Compound	Space group	Case	measured	Functional	Remark	Result
Hf6C	P-31m	-	-	BEEF-vdW	-	density of states N(E) averaged over approximately E_F ± 0.4 eV 0.815 states/eV per atom
NbPd	P4/mmm	-	-	SG4	-	density of states N(E) averaged over approximately E_F ± 0.4 eV 0.745 states/eV per atom
trimanganese silicide	Pm-3n	-	Mn3Si (Fm-3m): ordered moment 0.19 μB (single crystal, for Mn, single-crystal neutron diffraction)	DFT-LDA	-	density of states N(E) averaged over approximately E_F ± 0.4 eV 1.512 states/eV per atom; electron spin polarization in an energy window around E_F 12.17 %; max. atomic spin moment m_s 0.284 μB
C3GeSi10	R3m	-	-	DFT-LDA	-	density of states N(E) averaged over approximately E_F ± 0.4 eV 0.141 states/eV per atom
TaRhAuMn	I-4m2	on the lattice of TaRhNiMn	-	optB88-vdW	-	density of states N(E) averaged over approximately E_F ± 0.4 eV 0.672 states/eV per atom; max. atomic spin moment m_s 2.328 μB
TiNb2AlC2	P63/mmc	-	-	LAK	-	density of states N(E) averaged over approximately E_F ± 0.4 eV 0.291 states/eV per atom
MnWV4	I-4m2	-	-	PBEsol+SOC	-	density of states N(E) averaged over approximately E_F ± 0.4 eV 0.939 states/eV per atom; max. atomic spin moment m_s 2.631 μB; largest orbital moment magnitude on any atom 0.038 μB
La2In2SiGe3	P3m1	-	-	r2SCAN meta-GGA	-	density of states N(E) averaged over approximately E_F ± 0.4 eV 0.331 states/eV per atom; ω_max(Γ) of the simulation cell 215.2 1/cm; excess enthalpy over a mechanical mixture of P-3m1 LaInSi2 and P-3m1 LaInGe2 -7.669 meV/atom
La3LuCu4O4	I4mm	-	-	AM05	-	density of states N(E) averaged over approximately E_F ± 0.4 eV 0.221 states/eV per atom
TaNb2Si3C6	P3m1	on the lattice of TaTi2Si3C6	-	MS2	-	density of states N(E) averaged over approximately E_F ± 0.4 eV 0.287 states/eV per atom
CrNb2CN2	Immm	+1.5% biaxial strain in the (010) plane	-	r2SCAN meta-GGA	-	density of states N(E) averaged over approximately E_F ± 0.4 eV 0.410 states/eV per atom; ω_max(Γ) of the simulation cell 695.6 1/cm; max. atomic spin moment m_s 2.504 μB; avg. in-plane stress (+ = tension) 7.725 GPa
SnHfV2S8	P2/m	-	-	HSE06+D3(BJ)	doubtful: the cell isn't fully relaxed	density of states N(E) averaged over approximately E_F ± 0.4 eV 0.116 states/eV per atom; electron spin polarization in an energy window around E_F 43.03 %; max. atomic spin moment m_s 1.169 μB